First-principles data

alpha-zinc pyrovanadate, -1% uniaxial strain parallel to [001] by DFT (PBEsol) => total (electronic + ionic) dielectric constant 10; vs experiment: unstrained Zn2V2O7 (C2/c): static permittivity = 9.67 (polycrystal, microwave dielectric measurement)
YAlO3 (yttrium orthoaluminate) in R-3c by r2SCAN meta-GGA (remark: without LO-TO splitting) => highest-frequency Γ mode without LO–TO splitting 780 1/cm
Pt2Se2ClF3 in P1 by HSE06 hybrid DFT => calculated minimum direct energy gap 2.540 eV
RhMo2Ta3 in P4/mmm by r2SCAN meta-GGA => formation energy per atom -0.3 eV/atom
Ta2WB2 in P4/mbm by revTPSS => cell volume per atom 12 Å³/atom
TiGe2 (titanium digermanide) in I4/mmm, same cell size and shape as MoGe2 by PET-OMat-S (machine-learned potential) (remark: without LO-TO splitting) => highest-frequency Γ mode without LO–TO splitting 235 1/cm
AlAg2BTe4 in I-4 by r2SCAN meta-GGA => formation energy per atom -0.1 eV/atom
HgNa2SiSeTe3 in Cm by HSE06 hybrid DFT (remark: doubtful) => directionally averaged hole effective mass (harmonic mean) 0.713 m0
ZnNiPt2 in Cmmm by HSE06 hybrid DFT (remark: without LO-TO splitting) => highest-frequency Γ mode without LO–TO splitting 245 1/cm
Zn2BeTe3 in Cc by HSE06 hybrid DFT => calculated bandgap energy 2.8 eV
CuHf2H2 in I4/mmm, same cell size and shape as Hf2PdH2 by DFT-LDA => density of states within about 0.2 eV of the Fermi energy 0.559 states/eV per atom
ordered Cd1.5Hg0.5BeTe3 in P3m1 by DFT (PBEsol) => directionally averaged hole effective mass (harmonic mean) 0.168 m0, Hill-averaged shear modulus G_H 17.29 GPa, E_VRH 45.99 GPa, single-crystal elastic constant C11 65.86 GPa, single-crystal elastic constant C12 30.65 GPa
BeSe (beryllium selenide) in P-3m1 by SevenNet-l3i5+D3(BJ) (machine-learned potential) (remark: without LO-TO splitting) => highest-frequency Γ mode without LO–TO splitting 531 1/cm; vs experiment: BeSe (F-43m): highest zone-centre phonon = 501 cm⁻¹ (film, Raman scattering)
RbCsGeBr4 in I4mm, -1% equibiaxial strain in (110) by r2SCAN+D3(BJ)-ATM => lowest ω_opt(Γ) (< 0 if imaginary) -36.14 1/cm
Cu2Ni3Co in P2/m by HSE06 hybrid DFT (remark: doubtful) => cell volume per atom 12 Å³/atom
ordered Mg0.4Hg0.2Zn0.4O in R3m, at 12 gigapascals by DFT (PBEsol) (remark: doubtful: the gap is so narrow that the bands may be crossed or inverted) => calculated minimum direct energy gap 0.023 eV